compound & symmetry & case & functional & remark & result & measured \\
\hline
Mg$_3$ZnNi$_2$In$_3$ & P$\bar{6}$2m & - & PBEsol & without LO-TO splitting & highest phonon wavenumber at q = 0 (without LO–TO splitting) 286 cm⁻¹ & - \\
Li$_2$Ge$_2$AsP & Pm & - & PET-OMat-S (machine-learned potential) & - & ω$_{max}$(Γ) of the simulation cell 340.8 cm⁻¹ & - \\
YScIn$_2$N$_4$ & P4mm & (001) biaxial strain, ε = -1% & PBEsol & - & atomic volume 13 A^3/atom & - \\
Ag$_2$Cu$_3$Al$_2$ & C2/m & -2% strain applied along the [001] axis & r²SCAN & - & calculated E$_g$ 0.0 eV & - \\
La$_3$YTeSe$_3$At$_4$ & Cm & - & rVV10 & - & bulk modulus 25 GPa & - \\
VZn3 & Cmcm & - & WC & doubtful: it includes the strain energy of another functional's geometry & relative energy vs. the Pm$\bar{3}$m polymorph 109.3 meV per atom & - \\
Mg$_2$CdSc$_6$Hg$_3$ & Cmmm & - & PBEsol & - & atomic volume 21 A^3/atom & - \\
Zn$_3$CdIn$_2$P$_2$N$_8$ & P1 & - & HISS & - & calculated E$_g$^dir 3.318 eV & - \\
TiSe$_2$Br$_2$ & C2/m & - & rVV10 & - & bulk modulus 27 GPa & - \\
Mg$_2$SnGeP$_4$ & I$\bar{4}$ & - & PBEsol & - & calculated E$_g$^dir 1.482 eV & - \\
MoGeSi & I4mm & - & PET-OMAD-S (machine-learned potential) & - & formation energy -0.4 eV/atom & - \\
HfTiN$_2$O & I4mm & +1.6% (110) biaxial strain, out-of-plane dimension fixed & HSE12 & - & calculated E$_g$ 2.5 eV & - \\
tetragonal PbTiO3 & P4mm & - & evGW0@r2SCAN & - & calculated E$_g$^dir 4.032 eV & - \\
AlAsO4 & Cmmm & - & PBEsol & doubtful: two programs disagree under PBEsol & calculated E$_g$ 1.2 eV & - \\
AgHg$_2$BS$_4$ & Pmn2$_1$ & - & PBEsol+D3(BJ) & doubtful: it includes the strain energy of another functional's geometry & formation energy -0.3 eV/atom & - \\
ordered GaTe$_{0.5}$Se$_{0.5}$ & R3m & - & HSE06+D3(BJ) & - & calculated E$_g$ 1.2 eV & GaTe0.5Se0.5 (alloy, monoclinic, C2/m): band gap 1.8 eV (nanostructure, photoluminescence) \\
K$_2$Al$_2$Se$_3$S & P1 & - & PBEsol & - & average high-frequency dielectric constant 3.535; long-wavelength refractive index n$_∞$ averaged over polarisation directions 1.880 & - \\
ordered Ti$_{0.75}$Zr$_{0.25}$ & Pmm2 & - & LDA & - & D(E) averaged from about 0.2 eV below to about 0.2 eV above E$_F$ 1.261 states/eV per atom; average v$_F$ 2.195 10⁵ m/s & - \\
ScZrRh$_2$ & P4/mmm & - & OFR2 & doubtful & average v$_F$ 3.708 10⁵ m/s & - \\
MgBe$_2$ZnS$_4$ & P$\bar{4}$2m & - & GW (G0W0 from HSE06) & - & calculated E$_g$^dir 4.941 eV & - \\
MgYZn$_2$Pb & I$\bar{4}$m2 & - & PBEsol & - & formation energy -0.2 eV/atom & - \\
Cs2HgSnS4 & C2 & - & PBEsol & - & Debye temperature from elastic constants 142.6 K & - \\
BeHg$_4$Se$_5$ & I$\bar{4}$ & - & HSE06 & - & formation energy -0.4 eV/atom & - \\
ZrSnO$_4$ & I4$_1$md & - & rSCAN & doubtful: it includes the strain energy of another functional's geometry & energy relative to the composition-weighted average of SnO$_2$ and ZrO$_2$ in their P42/mnm forms 35.98 meV per atom & - \\